Simulation summary

Crystal, Space group, System, Functional, Remark, Result, observed
"WS2–WSe2 alloy (25% WSe2) doped with Ta to 10^20.5 cm⁻³, grown at 850 °C, anion share 0.6 and a hydrogen partial pressure of 10^−3 bar, with a post-growth anneal at 775 °C", -, -, our DFT code (r²SCAN), "hydrogen from H2 or its compound with the anion, whichever gives it the lower chemical potential; in holes, at the solubility limit", common logarithm of the doping limit per cubic centimetre 20.71, -
ThS2, P63mc, -, r²SCAN+D4, -, formation energy per atom -2.16 eV per atom, ThS2 (Pnma): formation enthalpy = -626 kJ/mol (298.15 K)
CdTa(BF4)F6, P21/c, -, "r²SCAN+U, scaled to measurement", -, r2SCAN+U-derived photon energy of Mn(II) emission 2.54 eV, -
Ba(BrO3)Br, Cmc21, -, r²SCAN, -, crystallographic density Dx 4.10 g/cc; crystal binding energy relative to isolated atoms 3.32 eV per atom, -
tetragonal CaCs2Br4, "I4/mmm, #139", -, r²SCAN+rVV10, -, V/N 40.3 Å³/atom, -
diamond (C) synthesized at 1700 °C with boron doping at a level of 10^19.3 cm⁻³, -, -, "HSE (25% exact exchange, 33% in cubic BN) defect energies in mass action", -, log₁₀(p/cm⁻³) 17.57; log10 dopant solubility [cm^-3] 19.82; dopant chemical potential relative to saturation -0.371 eV, -
tetragonal TmSmBC2, "I4mm, #107", -, r²SCAN, -, V/N 14.6 Å³/atom, -
Sr point defect in the Ga30In6N36 host, -, -, VASP (PBE+U), -, Et − Ev 0.8708 eV; log₁₀ Cp -6.70 cm³/s; T_peak (DLTS) 398 K; photoluminescence energy 1.20 eV, -
tetragonal Sn2Ga4Ir5, "P4/mmm, #123", -, r²SCAN, -, formation energy per atom -0.30 eV per atom, -
triclinic YBi3As4O16, "P1, #1", -, r²SCAN, -, V/N 13.2 Å³/atom, -
orthorhombic BaKBN2, "Cmcm, #63", -, r²SCAN, -, crystallographic density Dx 3.78 g/cc; energy above the convex hull of competing phases 2 meV per atom; crystal binding energy relative to isolated atoms 4.70 eV per atom, -
cubic AcN, "Fm-3m, #225", -, r²SCAN, -, net magnetic moment μ 0.00 μB per atom, -
2% tensile-strained CN/Ge1Si1/CN with a 2D electron concentration of 20×10¹² cm⁻², -, -, r²SCAN, -, Stark shift of the band gap 23 meV; gate voltage -1.82 V; capacitive effective thickness 1.84 nm, -
monoclinic Tl2LiCsO4, "P2/m, #10", -, r²SCAN, -, crystallographic density Dx 8.16 g/cc; crystal binding energy relative to isolated atoms 3.34 eV per atom, -
rhombohedral SnHgCl6, "R-3, #148", -, r²SCAN+rVV10, -, crystallographic density Dx 4.47 g/cc; energy above the convex hull of competing phases 25 meV per atom; crystal binding energy relative to isolated atoms 2.54 eV per atom, -
rhombohedral PbCs2B6O12, "R-3c, #167", -, HSE06, -, calculated band-gap energy 4.78 eV, -
tetragonal Nb4N3 (0 0 1) surface, -, -, PBE, -, specific surface energy 1.65 J/m², -
"germanium (dopant: gallium, concentration: 10^19.84 atoms/cm³, growth temperature: 820 °C)", -, -, VASP (PBEsol with hybrid band edges), "in holes, at the solubility limit", common logarithm of the doping limit per cubic centimetre 20.60, -
LaNi4Ag, F-43m, -, r²SCAN, -, V/N 14.8 Å³/atom, -
TiRu (B2) evaluated at 0.8 on the Ru-richness scale, -, -, "Our DFT code (PBE, five facets)", -, A_{100}/A_total 8.49 %; surface share of the most exposed facets 48.9 %; mean work function ⟨φ⟩ 4.08 eV, -
tetragonal AlCsPo2, "I4/mcm, #140", -, r²SCAN+rVV10, -, crystallographic density Dx 6.16 g/cc; energy above the convex hull of competing phases 12 meV per atom; crystal binding energy relative to isolated atoms 3.10 eV per atom, -
Be3ZnPo2Te2, Pm, -, HSE06, -, calculated smallest direct gap 2.13 eV, -
tetragonal Hg2Mg, "I4/mmm, #139", -, r²SCAN, -, V/N 21.7 Å³/atom, volume = 21.60 Å³/atom (diffraction)
rhombohedral LuNaTe2, "R-3m, #166", interstitial hydrogen, "the study of a defect (r²SCAN, against HSE06's band edges)", -, defect formation energy at mid-gap under the most favorable growth conditions 1.75 eV; formation energy of interstitial H⁺ with the Fermi level at the valence band maximum 1.27 eV, -
CdGeO3 ilmenite, -, -, HSE06, -, calculated band-gap energy 3.38 eV, -
−1.5% strained Pt/Pd/Ir(111), -, -, VASP (RPBE), -, d-band center -2.17 eV; E_exch with layer 2 (minimum) 0.06 eV; OH scaling-relation residual 0.26 eV; overpotential for the oxygen reduction reaction 0.386 V, -
orthorhombic RuYSi, "Pnma, #62", -, r²SCAN, -, crystallographic density Dx 6.76 g/cc; energy above the convex hull of competing phases 19 meV per atom; crystal binding energy relative to isolated atoms 5.89 eV per atom; total DOS at the Fermi energy 0.78 per eV per atom, -
H2O adsorbed on a Si–Ge dimer of the Si(100) surface under +1% strain, -, -, PySCF (PBE-D3), -, binding energy for nondissociative adsorption 0.680 eV; H-shift barrier 0.171 eV; Eb (dissociated molecule) 2.37 eV; stabilization of the dissociated state relative to the intact adsorbate 1.69 eV, -
orthorhombic Ni2LaAsN, "Cmcm, #63", -, r²SCAN, -, crystallographic density Dx 7.87 g/cc; energy above the convex hull of competing phases -15 meV per atom; crystal binding energy relative to isolated atoms 5.01 eV per atom; total DOS at the Fermi energy 0.70 per eV per atom, -
rhombohedral AlInF6, "R-3, #148", -, r²SCAN+rVV10, -, crystallographic density Dx 4.44 g/cc; energy above the convex hull of competing phases 2 meV per atom; crystal binding energy relative to isolated atoms 4.84 eV per atom, -
rhombohedral NpYO4, "R-3m, #166", -, r²SCAN, -, V/N 12.7 Å³/atom, -
tetragonal IrCa2, "P42/mnm, #136", -, PBE, -, V/N 30.9 Å³/atom, -